Computed values

PET-OMat-S (machine-learned potential) predicts that SnMg3Se4 [P4/mmm] has a ΔE_f of -1.0 eV atom⁻¹.

HSE06+D3(BJ) gives WSCl4 [P-1] (under 2 GPa pressure) a calculated VBM–CBM gap of 2.6 eV.

PBEsol predicts that ordered Sr0.5Ca0.5LiP [P-3m1] has a mean atomic volume of 20 Å^3/atom.

PET-OMat-S (machine-learned potential) predicts that YCu5 [F-43m] has a mean atomic volume of 14 Å^3/atom. In experiments on YCu5 (P6/mmm), the volume is 14.81 Å³/atom (diffraction).

HSE06+D3(BJ) gives orthorhombic CuTe (+1.5% (001) biaxial strain) a strain-induced change in total energy of 3.504 meV/atom and an average in-plane stress (tensile positive) of 1.729 GPa.

r2SCAN gives ordered GaP0.8As0.2 [R3m] (constrained to the Ga5P4Sb lattice) a calculated VBM–CBM gap of 1.5 eV. Experiment gives unstrained GaP0.8As0.2 (alloy, F-43m) a band gap of 2.2 eV (300 K).

MACE-MPA-0 (machine-learned potential) gives CuAuScMg [F-43m] an aggregate compressional wave velocity V_P of 3.897 km/s, a v_t (polycrystal) of 2.065 km/s and a Debye temperature from elastic constants of 263.3 K.

mBEEF predicts that Zr2Mg [C2/m] has a calculated VBM–CBM gap of 0.0 eV.

r2SCAN predicts that TaCaBa2Se6 [C2/m] has a density of states within about 0.2 eV of the Fermi energy of 0.473 states/eV per atom.

SG4 predicts that Al3CoNb3Si2 [P-62m] has a density of states within about 0.2 eV of the Fermi energy of 0.442 states/eV per atom.

r2SCAN predicts that ordered Hg0.5Zn0.5Se0.75Te0.25 [Pm] has a min. optical phonon freq. at Γ (imag. as negative) of 14.66 cm⁻¹.

MACE-MPA-0 (machine-learned potential) gives AlSnO3 [P-31m] a mean atomic volume of 14 Å^3/atom.

r2SCAN predicts that CuBaGe3 [I4mm] has a min. optical phonon freq. at Γ (imag. as negative) of 100.5 cm⁻¹.

TM predicts that AgPdO2 [R-3m] has a ΔE_f of -0.3 eV atom⁻¹.

HSE06 predicts that Au3Zr [P6_3/mmc] has a ΔE_f of -0.4 eV atom⁻¹.

r²SCAN+D3(BJ) predicts that InPS3 [C2/m] has a mean atomic volume of 22 Å^3/atom.

optB86b-vdW gives Zn3HgCd2S6 [P3m1] a mean atomic volume of 23 Å^3/atom.

r2SCAN gives ordered LiMg0.5Cd0.5 [Fm-3m] an electron-phonon coupling parameter of 0.407 and an electronic mean free path ℓ at room temperature of 12.79 nm.

PET-MAD-S 1.6+D3(BJ) (machine-learned potential) predicts that ScSO [Cmce] (remark: without LO-TO splitting) has an ω_max(Γ) of 617 cm⁻¹.

r2SCAN predicts that Al3BN2As2 [P3m1] has a min. optical phonon freq. at Γ (imag. as negative) of 67.58 cm⁻¹.

PBEsol gives RbMg4P2Bi [P4/mmm] (remark: doubtful: two programs disagree under PBEsol) a ν (Hill average) of 0.347.

LDA gives SrMg2S3 [P-3m1] an elastic tensor component C13 of 45.63 GPa, an elastic tensor component C33 of 134.5 GPa, an elastic tensor component C44 of 49.31 GPa, a ν (Hill average) of 0.251, an aggregate compressional wave velocity V_P of 6.332 km/s and a v_t (polycrystal) of 3.653 km/s.

PBEsol gives Cu5Sn [R32] (on the lattice of Cu5Ge) an electron-phonon resistivity at 300 K of 5 μΩ·cm. When unstrained Cu5Sn (phase not stated) is measured, the resistivity is 27.5 μΩ cm (298 K).

PBEsol gives WIn6O12 [R-3] (-1.5% (0001) biaxial strain) a min. optical phonon freq. at Γ (imag. as negative) of 91.72 cm⁻¹, an average ε_∞ of 5.419, an isotropically averaged refractive index n(λ → ∞) of 2.328 and a birefringence Δn (n_e − n_o) of -0.075.

SevenNet-l3i5 (machine-learned potential) gives CdLi2GeSe2Te2 [C2] a bulk modulus K of 28 GPa.

HSE06 gives GaGd3O6 [Cm] a mean atomic volume of 16 Å^3/atom. When GaGd3O6 (Cmc21) is measured, the volume is 13.89 Å³/atom (diffraction).

r2SCAN gives PtPd2Hf [P4/mmm] a mean atomic volume of 16 Å^3/atom.

rev-vdW-DF2 gives AtI3 [Cmc2_1] a min. optical phonon freq. at Γ (imag. as negative) of 19.19 cm⁻¹.

r²SCAN+D3(BJ)-ATM gives A15 V3Si [Pm-3n] (-2% [110] uniaxial strain) a calculated VBM–CBM gap of 0.0 eV. Experiment gives unstrained V3Si (Pm-3n) a band gap of 0 eV (a metal, no gap).

MACE-MPA-0 (machine-learned potential) gives NbHf2LaO8 [I-4] (remark: doubtful: the cell is unstable against strain in DFT) an elastic tensor component C11 of 247.6 GPa, an elastic tensor component C12 of 103.3 GPa, an elastic tensor component C13 of 95.67 GPa, an elastic tensor component C33 of 219.0 GPa and an elastic tensor component C44 of 15.11 GPa.

r2SCAN gives α-quartz SiO2 [P3221] (remark: doubtful: two programs disagree under PBEsol) an average linear thermal expansion coefficient at room temperature of 10.94 10⁻⁶/K and a CTE ∥ c at room temperature of 7.917 10⁻⁶/K. As measured, it has a linear thermal expansion coefficient of 14 10⁻⁶/K (quartz, quartz sand) and a linear thermal expansion coefficient of 14 10⁻⁶/K (low quartz, along c, 273 to 833 K).

Stillinger-Weber (force field) gives Cd8S6SeTe [R3m] (remark: without LO-TO splitting) an ω_max(Γ) of 374 cm⁻¹.